DFT-r2SCAN gives the (100) surface of eta2-AlCu [C2/m] (15.9 Å film) (remark: doubtful: it includes the strain energy of another functional's geometry) a surface energy γ of 1.67 J/m2. BLYP gives an In-on-Sn substitution (In_{Sn}) in α-PbO2-type tin(IV) oxide (1 out of 8) (remark: doubtful: it includes the strain energy of another functional's geometry) a ΔE_sub of 1.91 eV. HSE06@PBE predicts that the InAl₂P₂As(010) surface [Imm2] (slab thickness = 12.0 Å) has a calculated band gap of 1.42 eV. MACE-MPA-0 (machine-learned potential) gives a neutral Si vacancy defect (v_{Si}) in WMoCSi [P3m1] (supercell size: 36 atoms, reference: pure elements) (remark: doubtful: it relaxed to a cell whose proportions differ from the given one's by over 8%) a formation enthalpy of 1.62 eV. AM05 predicts that the (010) surface of TiSi [Cmmm] (18.8 Å film) has a density of states within about 0.2 eV of the Fermi energy of 0.668 states/eV per atom. DFT-PBEsol predicts that ScInGaN3 [Cm] has an average distance between Ga and its 5 nearest neighbours of 2.141 angstrom. DFT-PBEsol predicts that a neutral Se-on-S antisite (site 2 of 2) in Cu2In2S3Se [C2] (32-atom cell) has a mean outward relaxation of the nearest neighbours around the defect of 0.105 angstrom and a largest displacement magnitude among host-lattice atoms of 0.167 angstrom. DFT-HSE06 predicts that Ga2Al4As3Sb3 [Pm] has a calculated band gap of 1.24 eV. DFT-PBEsol predicts that neutral As on the In site (As_{In}) in zinc-blende indium monoarsenide (simulation box of 32 atoms) has a mean outward relaxation of the nearest neighbours around the defect of -0.021 angstrom and a largest displacement magnitude among host-lattice atoms of 0.021 angstrom. Measurements on RhTe2 (Pa-3) find a volume of 22.27 Å³/atom (diffraction). DFT-PBEsol gives rhodium ditelluride [Pnnm] a V/N of 23.7 Å³/atom. DFT-PBE gives the γ-titanium monoaluminide(110) surface (slab thickness = 6.0 Å) a work function Φ of 4.03 eV. DFT (LDA) gives a B-on-C substitution (B_{C}) (site 3 of 3) in Nb₂Si₃C₅ [Imm2] (20% B doping) a density of states within about 0.4 eV of the Fermi energy of 0.352 states/eV per atom. SevenNet-0 (machine-learned potential) predicts that Li₂CuTeS₃I [Cm] has a ΔHf of -0.62 eV atom⁻¹. DFT-PBEsol predicts that a (010)-oriented slab of NbMo (approximately 9 Å thick, {110} in cubic notation, with tantalum replacing the outermost molybdenum) has a density of states within about 0.2 eV of the Fermi energy of 1.027 states/eV per atom. MS2 gives the TiVSi₄(001) surface [P2/c] (slab thickness = 8.7 Å) a density of states within about 0.2 eV of the Fermi energy of 0.543 states/eV per atom. DFT-r2SCAN gives a neutral Ta vacancy defect (v_{Ta}) in TaMoS₂Se₂ [P3m1] (simulation box of 24 atoms) (remark: doubtful: the average over energy may be far from the value at the Fermi level itself, and can even change the other way) a density of states within about 0.4 eV of the Fermi energy of 0.240 states/eV per atom. SevenNet-l3i5 (machine-learned potential) predicts that Si₆CN₇ [P3̄] (far configuration) has a pairwise interaction energy ΔE_int (positive = repulsive) of -0.131 eV. DFT (LDA) gives P substituting for C in Al2CO [P-6m2] (1 in 8) (remark: doubtful: the moment doesn't fit the electron count, so bands are partly filled on this k-mesh) a M_tot per cell of 0.708 Bohr magnetons and a largest on-site spin moment of 0.297 Bohr magnetons. DFT-r2SCAN predicts that the ordered Mg₀.₅Hg₀.₅Se₀.₅Te₀.₅(112̄0) surface [R3m] (slab thickness = 8.9 Å) has a valence band maximum below the vacuum level of 5.72 eV. DFT-PBE gives the rock-salt yttrium monoantimonide(001) surface (slab thickness = 18.3 Å) a density of states within about 0.2 eV of the Fermi energy of 0.120 states/eV per atom. DFT-PBEsol predicts that the KO₄Cl(001) surface [Pnma] (slab thickness = 10.9 Å) has a mean nearest-neighbour distance of 1.686 angstrom, a slab thickness between the outermost nuclei of 10.17 angstrom and a minimum nearest-neighbour distance of 1.446 angstrom. DFT-PBEsol predicts that Sb substituting for Zr (site 2 of 2) in Zr3SiO8 [Cmmm] (1 in 6) has a ΔE_sub of 6.52 eV. When CsPbI3 (Pnma) is measured, the volume is 44.51 Å³/atom (295 K, diffraction). DFT-PBE predicts that alpha-caesium lead triiodide [Pm3̄m] has a V/N of 52.3 Å³/atom. When PtTe2 (1T, P-3m1) is measured, the work function is 4.65 eV (single crystal, (001) face, ultraviolet photoelectron spectroscopy). DFT-PBE predicts that the 1T-platinum ditelluride(112̄0) surface (slab thickness = 4.1 Å) has a work function Φ of 4.25 eV.